At the DFT-PBEsol level, HfN4Si2 [Cc, #9] shows a theoretical band gap of 1.81 eV.
At the DFT-PBE level, CdO6Zn5 [Cm, #8] (under uniaxial strain of +2% in the [100] direction) shows a lattice constant a of 12.53 Å, a lattice constant b of 3.316 Å, a lattice constant c of 7.875 Å, a density of 5.620 g/cm³, a mean distance to the nearest neighbour of 2.017 Å and a shortest distance from O to its first shell of neighbours of 1.976 Å.
According to DFT-PBE, AuMn [Pm-3m, #221] (in the unit cell of MnPd) has a density of states within about 0.4 eV of the Fermi level of 0.594 states/eV per atom and a largest spin moment on one atom of 3.420 μB. When unstrained AuMn (phase not stated) is measured, the ordered moment is 4.6 μB (for Mn, neutron diffraction).
At the DFT-PBE level, ordered Hf0.5Zr0.25Ti0.25O2 [I-42m, #121] (under uniaxial strain of -1.6% in the [100] direction) shows a mean electron mass of 2.77 electron masses.
According to PET-OMat-S (machine-learned potential), MgHg3S4 [Pm] has a shear modulus (Hill average) of 16.88 GPa, a Young's modulus (Hill average) of 45.59 GPa, a Poisson's ratio (Hill average) of 0.350, a longitudinal speed of sound in a polycrystal of 3.485 km/s, a transverse speed of sound in a polycrystal of 1.673 km/s and an elastic Debye temperature of 189.1 K.
At the DFT-PBE level, a sheet of Sb2TaNbS8 (-0.5% biaxial strain in its plane) (remark: without LO-TO splitting) shows a top optical phonon of 337 cm⁻¹.
According to DFT (LDA), a two-dimensional structure of bismuth telluride (Bi2Te3) has an electron affinity of 4.52 eV.
According to MACE-MPA-0 (machine-learned potential), a two-dimensional structure of Bi2GeTe4 (+0.8% in-plane biaxial strain) has a lowest optical phonon at the zone centre (negative if imaginary) of 25.43 cm⁻¹.
At the DFT-PBE level, body-centered cubic ruthenium shows a density of states within about 0.2 eV of the Fermi level of 1.861 states/eV per atom and a mean Fermi velocity of 3.870 10⁵ m/s.
At the PBE0 level, Sc2O3 [P-3m1] shows a theoretical band gap of 6.00 eV. In experiments on Sc2O3 (Ia-3), the band gap is 5.9 eV (single crystal).
At the MACE-MPA-0 (machine-learned potential) level, V6CuNi [Pm-3] shows a volume of 12.8 Å³ per atom.
According to DFT-r2SCAN, Hf5ZrCN5 [Cm] (-1.6% uniaxial strain along [001]) has a lattice constant a of 16.81 Å, a lattice constant b of 3.232 Å, a lattice constant c of 5.495 Å, a density of 12.56 g/cm³, a mean distance to the nearest neighbour of 2.243 Å and a shortest distance from Hf to its first shell of neighbours of 2.220 Å.
At the SCAN level, Pb2ZrTiO6 [I4mm] (remark: doubtful: it includes the strain energy of another functional's geometry) shows an energy of formation of -2.66 eV per atom.
At the HSE06@PBE level, SnGeO4 [Pmn21] shows a theoretical smallest direct gap of 2.366 eV.
According to DFT-r2SCAN, zinc phosphide (Zn3P2) [Ia-3, #206] (under 15 GPa) has a theoretical band gap of 0.41 eV. Experimentally, Zn3P2 (tetragonal, P42/nmc) at ambient pressure has a band gap of 1.5 eV (direct).
According to DFT-PBE, NiO6Sr2Te [I4/m, #87] (remark: not the ground state) has a volume of 12.8 Å³ per atom. Experimentally, NiO6Sr2Te (C2/m) has a volume of 12.34 Å³/atom (diffraction).
At the CHGNet 0.3.0 (machine-learned potential) level, AgBiSeTe [R3m, #160] (biaxial ε∥ = +2.4%, (11-20) plane) shows a volume of 32.8 Å³ per atom.
At the DFT (LDA) level, Nb4PtZn [C2/m, #12] shows an energy of formation of -0.11 eV per atom.
At the GW (G₀W₀@PBE) level, AlGaN3Sc [Imm2, #44] shows a theoretical smallest direct gap of 3.244 eV.
At the PET-OMAD-S (machine-learned potential) level, GeHfSiV [Pmm2, #25] shows an energy of formation of -0.33 eV per atom.
At the DFT-r2SCAN level, K2NiF4-type dicalcium silicate [I4/mmm, #139] (biaxial ε∥ = +1%, (110) plane) shows a mean electron mass of 0.63 electron masses.
At the rSCAN level, HgSeSnTe [Pmm2, #25] shows a volume of 29.2 Å³ per atom.
At the DFT-PBE level, Co2Ru15Sm2 [R-3m, #166] shows an energy of formation of 0.13 eV per atom.
According to DFT-PBE, ordered Sn1.5Ge1.5N4 [R3, #146] has a volume of 13.5 Å³ per atom.